Simulation summary

We ran HSE06 on a (11-20)-oriented ZrCaP2 surface in R3m (5.7 Å thick film) and found that its electron affinity is 3.66 eV.
We ran LDA on the (11-20) surface of In3Cu2Co2Sb3 in P3m1 (8.3 Å film) and found that its work function is 4.64 eV.
When the Bi_Cd defect (site 2 of 2) in Cd2GeSiP4 in I-4 (1 out of 10) is calculated with r²SCAN, the substitution energy is 2.53 eV.
We ran HSE12s on a (11-20)-oriented Zn2BaSb2 surface in P-3m1 (9.1 Å thick film) and found that its calculated smallest direct gap is 1.417 eV.
We ran PET-OMAD-S (machine-learned potential) on Al3ZrHfSc in Imm2 and found that its bulk modulus is 93 GPa.
In the lab, BaMgF4 (Cmc21) shows an optical gap of 9.5 eV (absorption onset from transmission and excitation spectra). When BaMgF4 (barium magnesium fluoride) in Cmc2_1 is calculated with HSE12, the calculated smallest direct gap is 9.820 eV.
We ran DD-RSH-CAM on BiAcNa2Se4 in P2/m and found that its calculated widest gap near the Fermi level is 2.253 eV and its calculated gap between filled and empty levels is 2.253 eV.
We ran PBEsol on the neutral Na_i defect in UNa2Te2O10 in C2/m (30-atom simulation cell) and found that its largest shift of a host atom is 0.528 Å.
We ran PBEsol on ordered Si0.5Ge0.5 in P4_122 and found that its lattice constant a is 5.542 Å, its lattice constant c is 5.544 Å, its density is 3.928 g/cm³, its mean distance to the nearest neighbour is 2.383 Å and its shortest distance between two atoms other than H is 2.366 Å.
When a (010)-oriented AlBN2 surface in Pc (11.3 Å thick film) is calculated with HSE06, the calculated band gap is 4.07 eV.
As measured, Mo2C (phase not stated) has a band gap of 0 eV (a metal, no gap). When Mo2C (dimolybdenum carbide) in Pnnm is calculated with HSE06, the calculated band gap is 0.00 eV.
When the As_Te defect in AlCuSTe in Cc (1 out of 10) is calculated with PBEsol+D3(BJ) (remark: doubtful: the moment doesn't fit the electron count, so bands are partly filled on this k-mesh), the net spin moment of the cell is 0.528 μB and the largest spin moment on one atom is 0.064 μB.